TaNb$_{3}$CP$_{3}$ in R3m
functional: MACE-MPA-0 (machine-learned potential)
remark: without LO-TO splitting
highest Γ-point phonon frequency: 501 cm^-1

CaTiO$_{2}$F$_{2}$ in R3m
functional: SevenNet-0 (machine-learned potential)
ΔH$_{f}$: -3.24 eV/atom

AuAg in P4/mmm
functional: DFT (LDA)
electronic DOS in a window of about ±0.2 eV centered on the Fermi energy: 0.279 states/eV per atom
mean Fermi velocity ⟨v$_{F}$⟩: 12.26 10⁵ m/s

In$_{2}$GaNAs$_{2}$ in Imm2, (010)-plane biaxial strain: +1.6%
functional: DFT-PBE
distance from In to its farthest first-shell neighbor: 2.204 Å
out-of-plane strain normal to (010): -0.917 %

TiTaC$_{2}$ in R-3m
functional: DFT-PBEsol
electronic DOS in a window of about ±0.2 eV centered on the Fermi energy: 0.295 states/eV per atom
mean Fermi velocity ⟨v$_{F}$⟩: 6.801 10⁵ m/s

CaHfPt10 in P6/mmm
functional: DFT-PBEsol
cell volume per atom: 17.4 Å^3/atom

HfTaNb$_{2}$C$_{4}$ in Cmmm, under 3 GPa
functional: DFT-PBE
cell volume per atom: 11.4 Å^3/atom

hcp Ru in P63/mmc
functional: DFT-r2SCAN
electronic DOS in a window of about ±0.2 eV centered on the Fermi energy: 0.786 states/eV per atom
mean Fermi velocity ⟨v$_{F}$⟩: 6.682 10⁵ m/s

ordered Hf$_{0.75}$Zr$_{0.25}$N in C2/m, under biaxial strain of -3% in the (010) plane, other dimensions fixed
functional: DFT-PBE
electronic DOS in a window of about ±0.2 eV centered on the Fermi energy: 0.299 states/eV per atom
mean biaxial stress (tension positive): -21.91 GPa

MgCo2O3 in P3m1, at 16 GPa
functional: DFT-r2SCAN
remark: doubtful
electronic DOS in a window of about ±0.2 eV centered on the Fermi energy: 0.272 states/eV per atom
spin polarisation of the electronic states near the Fermi level: -55.74 %

NbMoN$_{2}$ in P-6m2
functional: DFT-r2SCAN
cell volume per atom: 10.5 Å^3/atom

WPtS$_{2}$Se$_{2}$ in P3m1
functional: SevenNet-l3i5 (machine-learned potential)
remark: doubtful: it includes the strain energy of another functional's geometry
ΔH$_{f}$: -0.34 eV/atom

CsRbSnI$_{6}$ in F-43m
functional: PET-OMAD-S+D3(BJ) (machine-learned potential)
ΔH$_{f}$: -1.26 eV/atom

Ti3CN2 in P21/m, -2% biaxial strain in the (001) plane
functional: PET-OMat-S (machine-learned potential)
cell volume per atom: 9.5 Å^3/atom

fcc Co, nonmagnetic calculation
functional: DFT (LDA)
cell volume per atom: 9.6 Å^3/atom
lab value: Co (Fm-3m): volume 11.17 Å³/atom (diffraction)

CdSnO$_{2}$ in P4mm
functional: SCAN
calculated minimum direct band gap: 1.277 eV

SnWO$_{5}$ in Cc, under 6 GPa
functional: MS2
cell volume per atom: 11.4 Å^3/atom

InGaAl2Se6 in Pm
functional: MACE-MPA-0 (machine-learned potential)
lowest q = 0 optical phonon frequency ν$_{opt}$ (minus sign if imaginary): 27.64 cm^-1

Bi$_{2}$RuFeO$_{6}$ in R3
functional: DFT-r2SCAN
electronic DOS in a window of about ±0.2 eV centered on the Fermi energy: 0.596 states/eV per atom
spin polarisation of the electronic states near the Fermi level: 2.05 %
maximum site-projected spin moment: 3.925 μ_B

W2MoO9 in P4/mmm, at 8 GPa
functional: DFT (LDA)
calculated bandgap energy: 0.00 eV

ordered Ge$_{0.75}$Si$_{0.25}$O$_{2}$ in C2, under biaxial strain of +1.6% in the (010) plane, other dimensions fixed
functional: DFT-r2SCAN
calculated bandgap energy: 4.26 eV

delta-WN
functional: DFT-PBEsol
cell volume per atom: 10.1 Å^3/atom
lab value: volume 10.23 Å³/atom (diffraction)

Ge$_{2}$Sb$_{2}$Te$_{5}$ in Cm, uniaxially strained by +1.2% along [001]
functional: DFT-HSE06
remark: doubtful: the gap is so narrow that the bands may be crossed or inverted
calculated minimum direct band gap: 0.120 eV
lab value: unstrained Ge2Sb2Te5 (alloy, P-3m1): optical gap 0.5 eV (optical absorption edge)

YScSi$_{2}$O$_{7}$ in C2, under +5.4% shear between [010] and [100]
functional: DFT-PBEsol
average nearest-neighbour interatomic distance: 1.731 Å
distance from scandium to the closest atom in its first coordination shell: 2.065 Å
distance from Sc to its farthest first-shell neighbor: 2.157 Å

Hf$_{3}$CoNiSi$_{3}$ in Amm2
functional: DFT-PBE
electronic DOS in a window of about ±0.4 eV centered on the Fermi energy: 0.604 states/eV per atom

NbCrAlC in P6$_{3}$mc
functional: DFT (LDA)
electronic DOS in a window of about ±0.2 eV centered on the Fermi energy: 0.565 states/eV per atom

WVS2Se2 in P-6m2
functional: PBE+D3(BJ)
calculated bandgap energy: 0.00 eV

VOCl in Pmmn, (001)-plane biaxial strain: -2.4%
functional: DFT (LDA)
electronic DOS in a window of about ±0.2 eV centered on the Fermi energy: 1.052 states/eV per atom
spin polarisation of the electronic states near the Fermi level: 100 %
maximum site-projected spin moment: 1.790 μ_B
lab value: VOCl (Pmmn): ordered moment 1.3 μB (for V, roughly, at 2 K, by neutron diffraction, on a powder)

Y$_{3}$Ga$_{2}$Al$_{3}$N$_{8}$ in Pm
functional: DFT (LDA)
remark: doubtful: it includes the strain energy of another functional's geometry
ΔH$_{f}$: -1.41 eV/atom

ordered InP$_{0.5}$As$_{0.5}$ in Cm
functional: AM05
cell volume per atom: 27.4 Å^3/atom

Pd$_{5}$Al$_{3}$ in Pbam, (010)-plane biaxial strain: -1.5%
functional: PET-OMat-S (machine-learned potential)
cell volume per atom: 14.4 Å^3/atom

HfV$_{3}$O$_{8}$ in Pmm2
functional: DFT-PBE
ΔH$_{f}$: -2.55 eV/atom